Simulation summary

Zn2Ga2Al3 (space group #12) by HSE06 -> density of electronic states g(E) within roughly 0.2 eV on either side of the Fermi level 0.316 states/eV per atom
Sr2Pt3NiAl4 (space group P-4m2), neutral Al-on-Sr antisite, 30-atom cell, from the pure elements by OFR2 (remark: doubtful: it includes the strain energy of another functional's geometry) -> defect formation energy 2.29 eV
Cs2TiClBr5 (space group I4mm) by PBEsol (remark: doubtful) -> directional harmonic mean hole mass ⟨1/m_h*⟩⁻¹ 1.168 m_0
CoNi4Cu(1 0 1) surface (space group #123), 7.2-Å-thick slab by HSE06 (remark: doubtful) -> electron work function 4.16 eV
VPd (space group #129) by PBEsol -> density of electronic states g(E) within roughly 0.2 eV on either side of the Fermi level 0.978 states/eV per atom, second-order elastic constant C11 215.8 GPa, second-order elastic constant C12 230.0 GPa, second-order elastic constant C13 185.0 GPa, second-order elastic constant C33 234.1 GPa, second-order elastic constant C44 84.63 GPa
gamma-TeO2, substitutional yttrium on the tellurium site, substituted fraction x = 1/8 by r2SCAN -> mean dopant–neighbour distance over the 4 closest atoms 2.265 angstrom, relative change in mean atomic volume -1.105 %
Hf4MnFe3 (space group P4/mmm), (110) surface, 6.6 Å film by PBEsol -> surface formation energy 2.49 J/m²
MgSnO3(11-20) surface (space group #161), 10.5-Å-thick slab by r2SCAN -> surface formation energy 1.80 J/m²
Sr4TiCoO8 (space group Cmmm), neutral O vacancy (next to 1 Co), 28-atom cell by r2SCAN (remark: doubtful: the run may have ended in a false, metastable or unconverged electronic or spin state) -> total spin moment m_s of the cell 7.998 Bohr magnetons, maximum site-projected spin moment 2.979 Bohr magnetons
HfPd (space group #63) by PBEsol -> density of electronic states g(E) within roughly 0.4 eV on either side of the Fermi level 0.720 states/eV per atom
Y4SeS2 (space group #166), substitutional chlorine on the sulfur site, substituted fraction x = 1/8 by r2SCAN+SOC -> energy of substitution 1.76 eV
IrGa2O6, (010) film, about 10 Å thick (on the ordered crystal's own axes) by PBEsol -> density of electronic states g(E) within roughly 0.2 eV on either side of the Fermi level 0.546 states/eV per atom
PbSnS2 (space group #2) by r2SCAN (remark: doubtful: the cell's symmetry or starting geometry may have kept it from a lower structure) -> lattice parameter a 4.169 angstrom, unit-cell edge length b 7.217 angstrom, c-axis lattice parameter 7.237 angstrom
Y4Pd2Ag(10-11) surface (space group #166), 4.2-Å-thick slab by HISS -> theoretical electronic band gap 0.00 eV
ordered Ir2Te0.75S2.25 (space group #1) by PET-OMAD-S+D3(BJ) (machine-learned potential) -> G_VRH 77.93 GPa, E_VRH 204.2 GPa, ω_max(Γ) of the simulation cell 437.4 cm-1, E_mix (ref. Ir2S3 and Ir2Te3, both Pbcn) 159.2 meV per atom, Poisson's ratio (Voigt–Reuss–Hill average) 0.310, v_L (polycrystal) 5.096 km s⁻¹
YTiCu5Pd (space group #25) by WC (remark: doubtful: it includes the strain energy of another functional's geometry) -> formation energy -0.21 eV per atom
FePt5Ni6 (space group #71) by r2SCAN+rVV10 (remark: doubtful: it includes the strain energy of another functional's geometry) -> formation energy -0.14 eV per atom
Pd2AuTe6(11-20) surface (space group #162), 14.2-Å-thick slab by HSE06 -> theoretical electronic band gap 0.00 eV
Ru2Rh2Co3 (space group R3m), (11-20) surface, 5.2 Å film by vdW-DF2 (remark: doubtful: it includes the strain energy of another functional's geometry) -> surface formation energy 1.83 J/m²
Cd6S2SeTe3 (space group #156), neutral selenium-on-tellurium antisite defect (site 2 of 3), vs. pure elements, 36 atoms/cell by WC (remark: doubtful: it includes the strain energy of another functional's geometry) -> defect formation energy -0.37 eV
Al2O3 (space group #194) by r2SCAN -> volume 9.0 Å^3/atom [experimental value: Al2O3 (R-3c): volume = 8.53 Å³/atom (diffraction)]
In2AsSb (space group Cm) by PBEsol -> theoretical HOMO-LUMO gap 0.000 eV
Zn3V2O8 (space group #64), substitutional silver on the vanadium site, substituted fraction x = 1/4 by HSE06 -> theoretical largest gap near E_F 2.025 eV, theoretical HOMO-LUMO gap 1.173 eV, total spin moment m_s of the cell 4 Bohr magnetons, maximum site-projected spin moment 1.068 Bohr magnetons [experimental value: undoped Zn3V2O8 (Cmce): band gap = 2.96 eV (powder, UV-vis absorption edge with integrating sphere)]
Zn2SeO3 (space group Pn-3m) by r2SCAN -> mass per unit volume 5.728 g/cm³, ⟨d_NN⟩ 2.298 angstrom, lattice parameter a 5.307 angstrom, mean O–neighbor distance (4 nearest neighbors) 2.298 angstrom, mean Se–neighbor distance (4 nearest neighbors) 2.298 angstrom
TiPtSTe3 (space group P3m1), P substituting for S, 1 in 4 by rVV10 -> density of electronic states g(E) within roughly 0.4 eV on either side of the Fermi level 0.548 states/eV per atom, total spin moment m_s of the cell 0.000 Bohr magnetons, maximum site-projected spin moment 0.000 Bohr magnetons
Mn6N (space group #12), neutral interstitial nitrogen, manganese-rich, 28 atoms/cell by LDA (remark: doubtful: it includes the strain energy of another functional's geometry) -> defect formation energy 0.20 eV
Pb5SSe2Te2 (space group Immm), (001) surface, 11.0 Å film by PBEsol -> conduction band minimum below the vacuum level 4.12 eV
CaLa2As2 (space group #127) by PET-OMat-S (machine-learned potential) -> lowest zone-centre optic mode frequency (negative when imaginary) 66.83 cm-1
Sc2PdZn5 (space group #11) by HSE06 -> density of electronic states g(E) within roughly 0.4 eV on either side of the Fermi level 0.355 states/eV per atom
ScHfAg4(1 1 0) surface (space group #123), 9.9-Å-thick slab by r2SCAN+SOC -> density of electronic states g(E) within roughly 0.2 eV on either side of the Fermi level 0.656 states/eV per atom
MnCo3B2(1 1 0) surface (space group #42), 5.4-Å-thick slab by r2SCAN -> magnetization M 1.22 μB/atom
Fe5Rh, slab cut parallel to the (100) plane, about 13 Å thick, with osmium in place of the outermost iron by PBEsol -> density of electronic states g(E) within roughly 0.2 eV on either side of the Fermi level 1.052 states/eV per atom, spin polarization near the Fermi level 4.61 %, maximum site-projected spin moment 2.606 Bohr magnetons